tetragonal LuAgOSe [P4/nmm] by PBEsol+SOC -> computed direct gap E$_g$,dir 0.748 eV
orthorhombic carbon dioxide (CO$_2$) [Pbcn], at a pressure of 6 GPa by GW (G0W0 from HSE06) -> computed direct gap E$_g$,dir 10.88 eV
monoclinic scandium dioxide (ScO$_2$) [C2/m], biaxially strained by -2.4% in the (001) plane by BLYP -> computed direct gap E$_g$,dir 3.524 eV
M'-YTaO4 [P2/c] by GLLB-SC -> computed direct gap E$_g$,dir 7.151 eV [expt.: YTaO4 (C2/c): optical gap = 5.0 eV (single crystal, absorption edge from Tauc plots of polarized transmittance)]
triclinic C$_6$H$_8$S$_4$ [P1], at a pressure of 4 GPa by HISS -> computed direct gap E$_g$,dir 3.474 eV
cubic Cd$_6$SiO$_8$ [Fm$\bar{3}$m], at a pressure of 2 GPa by hybrid DFT (HSE06) -> computed direct gap E$_g$,dir 1.410 eV
MgGa2O4 [Pnma], +3.38% shear strain between [100] and [010] by M05 -> computed direct gap E$_g$,dir 5.827 eV
Sn4Ge4SeSTe6 [Pm], biaxially strained by +2% in the (001) plane, cell otherwise fixed by hybrid DFT (HSE06) -> computed direct gap E$_g$,dir 0.758 eV, strain energy E$_s$ 6.863 meV/atom, average in-plane stress (σ$_{xx}$ + σ$_{yy}$)/2 (tensile > 0) 1.923 GPa
rhombohedral SrGa$_2$AsPO$_7$ [R3] by sX-LDA -> computed direct gap E$_g$,dir 4.523 eV
Sr2AsI [R-3m] by HISS -> computed direct gap E$_g$,dir 2.579 eV, hole effective mass (harmonic mean over directions) 0.690 m_0, Hill-averaged shear modulus G$_H$ 18.14 GPa, E$_{VRH}$ 44.98 GPa, single-crystal elastic constant C11 60.46 GPa, single-crystal elastic constant C12 16.70 GPa
trigonal PtZrSnSe$_6$ [P312], lattice fixed to that of HfZrSnSe$_6$ by TM -> computed direct gap E$_g$,dir 0.817 eV
triclinic C$_4$Br$_4$S$_3$ [P$\bar{1}$], lattice fixed to that of C$_4$Cl$_4$S$_3$ by DD-RSH-CAM -> computed direct gap E$_g$,dir 2.600 eV